Computed values

* C10H10Cl2HgN6O2 (space group P-1), at 3 GPa: rVV10 directionally averaged hole effective mass (harmonic mean) 1.579 m_0
* Nb3W6Ta2Mo (space group Immm): HSE06 theoretical bandgap energy 0.00 eV
* InAl2C (space group P63/mmc): PBEsol DOS near EF (about ±0.2 eV) 0.135 states/eV per atom, GH 59.95 GPa, Young's modulus (Voigt–Reuss–Hill average) 151.5 GPa, elastic stiffness c11 258.7 GPa, elastic stiffness c12 71.39 GPa, elastic stiffness c13 19.83 GPa
* ilmenite-type nickel titanate, at 8 GPa: r2SCANh net magnetization 0.40 μB per atom; vs expt.: NiTiO3 (R-3) at ambient pressure: saturation moment per atom 0.446 μB (in a saturating field, 1.5 K, pulsed-field magnetisation)
* Y4Ni2ZnGa (space group R-3m): PBEsol DOS near EF (about ±0.2 eV) 0.643 states/eV per atom, GH 34.17 GPa, Young's modulus (Voigt–Reuss–Hill average) 89.89 GPa, elastic stiffness c11 127.7 GPa, elastic stiffness c12 59.23 GPa, elastic stiffness c13 56.94 GPa
* Hf6Sn2As (space group P-62m): HSE06 cell volume per atom 21.0 Å^3/atom
* C6H8Cl6Cu2N4 (space group P-1), -2.4% biaxial strain in the (001) plane: PBEsol+DMFT (remark: not the ground state) maximum long-time d-shell magnetic moment in the paramagnetic phase 0.049 μ_B, largest unscreened (instantaneous) d-shell local moment 0.311 μ_B, mass enhancement factor 1.010
* MgTaRu2 (space group P4/mmm): SevenNet-0 (machine-learned potential) cell volume per atom 15.9 Å^3/atom
* Hg5Be2Te7 (space group R-3m): PBEsol cell volume per atom 24.8 Å^3/atom
* TaPt3 (space group Pm-3m), +2% biaxial strain in the (110) plane: EAM (force field) cell volume per atom 16.1 Å^3/atom; vs expt.: unstrained TaPt3 (Pmmn): volume 15.39 Å³/atom (diffraction)
* WC (tungsten carbide) (space group P63/mmc): PBEsol DOS near EF (about ±0.2 eV) 0.280 states/eV per atom, average vF 3.615 10⁵ m/s, E − E(P4/nmm) -221.8 meV/atom
* CaLaIn4 (space group F-43m): MACE-MPA-0 (machine-learned potential) GH 19.98 GPa, Young's modulus (Voigt–Reuss–Hill average) 51.06 GPa, elastic stiffness c11 63.34 GPa, elastic stiffness c12 25.72 GPa, elastic stiffness c44 20.80 GPa, Poisson's ratio (Hill) 0.278
* PbPdBN (space group P4/nmm): HSE06 (remark: doubtful: it includes the strain energy of another functional's geometry) ΔHf -0.04 eV/atom
* Mo3TaS7Te (space group Pm): rev-vdW-DF2 DOS near EF (about ±0.4 eV) 0.348 states/eV per atom
* RbTlZn2P2 (space group P-3m1): r2SCAN elastic stiffness c33 57.35 GPa, elastic stiffness c44 18.88 GPa, Poisson's ratio (Hill) 0.236, aggregate compressional wave velocity VP 3.905 km s⁻¹, S-wave velocity of the polycrystalline material 2.294 km s⁻¹, θD from elastic constants 259.6 K
* FeCo2Al3 (space group P4/mmm): PBEsol unit-cell edge length a 2.827 Å, unit cell dimension c 8.498 Å, ρ 6.227 g/cc, average distance from each atom to its closest neighbor 2.443 Å
* Nb6WSi (space group Pm-3): HSEsol cell volume per atom 16.7 Å^3/atom
* C16F8I2 (space group P21/c), at 6 GPa: HSE06+D3(BJ) theoretical bandgap energy 2.62 eV
* C14H10Br2 (space group P21/c), at 1.5 GPa: MACE-MPA-0+D3(BJ) (machine-learned potential) (remark: doubtful: it relaxed to a cell whose proportions differ from the given one's by over 8%) cell volume per atom 10.8 Å^3/atom; vs expt.: C14H10Br2 (P21/c) at ambient pressure: volume 11.83 Å³/atom (293 K, diffraction)
* HfAg (space group P4/nmm): HSEsol DOS near EF (about ±0.2 eV) 0.413 states/eV per atom, average vF 5.867 10⁵ m/s
* Rb5AgO2Se (space group P4/mmm): MACE-MPA-0 (machine-learned potential) compression modulus 21 GPa
* Mn6GaGe (space group P4/mmm), -2% biaxial strain in the (100) plane: HSEsol (remark: doubtful) cell volume per atom 15.2 Å^3/atom
* Ba3RhC3N3 (space group P63/m), -0.8% uniaxial strain along [11-20]: HSE06 theoretical bandgap energy 1.00 eV
* VS2H (space group R3m), +3% uniaxial strain along [1-100]: HSE06+D3 (remark: doubtful) me* 0.97 m_0
* Sr3Sb2O4Te2 (space group R-3m): HSE06+D3(BJ) theoretical bandgap energy 1.64 eV
* HfTaO4 (space group P4/nmm): r2SCAN ρ 11.21 g/cc, average distance from each atom to its closest neighbor 2.163 Å, unit-cell edge length a 3.552 Å, unit cell dimension c 9.945 Å, avg. NN distance at the Ta site (8 neighbors) 2.158 Å
* C4Br2F6Te (space group C2/c), at 3 GPa: PET-MAD-S 1.6+D3(BJ) (machine-learned potential) cell volume per atom 15.3 Å^3/atom
* LiVRuSi (space group F-43m): LDA (remark: doubtful: the gap is so narrow that the bands may be crossed or inverted) theoretical min. direct gap 0.849 eV
* Ca2Ni3CuGaSi (space group P3m1): PBEsol ΔHf -0.42 eV/atom
* LiLaTi2O6 (space group R3): HSE06 ΔHf -3.22 eV/atom
* CaCu2HfS4 (space group I222), at 3 GPa: r2SCAN unit-cell edge length a 6.176 Å, b-axis lattice constant 6.715 Å, unit cell dimension c 7.497 Å, ρ 5.062 g/cc, average distance from each atom to its closest neighbor 2.333 Å, avg. NN distance at the Hf site (4 neighbors) 2.388 Å
* Cu2ZnSiS2Te2 (space group C2): PET-MAD-S 1.6 (machine-learned potential) ΔHf -0.44 eV/atom